First-principles data

formula; space group; system; lab value; method; remark; result
yttrium niobate; No. 65; external pressure of 7.5 GPa; YNbO4 (C2/c) at ambient pressure: volume 12.22 Å³/atom (diffraction); MACE-MPA-0 (machine-learned potential); -; V/N 13.2 A^3/atom
zinc-blende indium phosphide; No. 216; -; band gap 1.34 eV (298 K); HSE06@PBE; -; theoretical minimum direct band gap 1.114 eV
GeSnO4; No. 216; -; -; GGA-PBE; -; "Voigt–Reuss–Hill shear modulus 18.43 GPa; Hill-averaged Young's modulus 51.73 GPa; elastic constant C11 101.2 GPa; elastic constant C12 83.09 GPa; elastic constant C44 29.59 GPa"
Ag3Pt3Si2; No. 47; in the Pd3Pt3Si2 lattice; -; GGA-PBEsol; -; mean density of states in a window of roughly ±0.2 eV centred on E_F 0.439 states/eV per atom
Zr4Nb2CN5; No. 164; -; -; MACE-MPA-0 (machine-learned potential); without LO-TO splitting; highest optical phonon frequency at Γ 652 cm⁻¹
FePt2Ni; No. 123; -; -; LAK; doubtful: it includes the strain energy of another functional's geometry; formation energy per atom -0.36 eV atom⁻¹
Mg2CdZnTe4; No. 6; ordered Pm structure with 62% unlike-atom pairs; -; HSE06@PBE; -; theoretical E_gap 2.14 eV
LaAg2; No. 191; -; -; r²SCAN; -; lowest optical phonon frequency at Γ (imaginary shown as negative) 73.42 cm⁻¹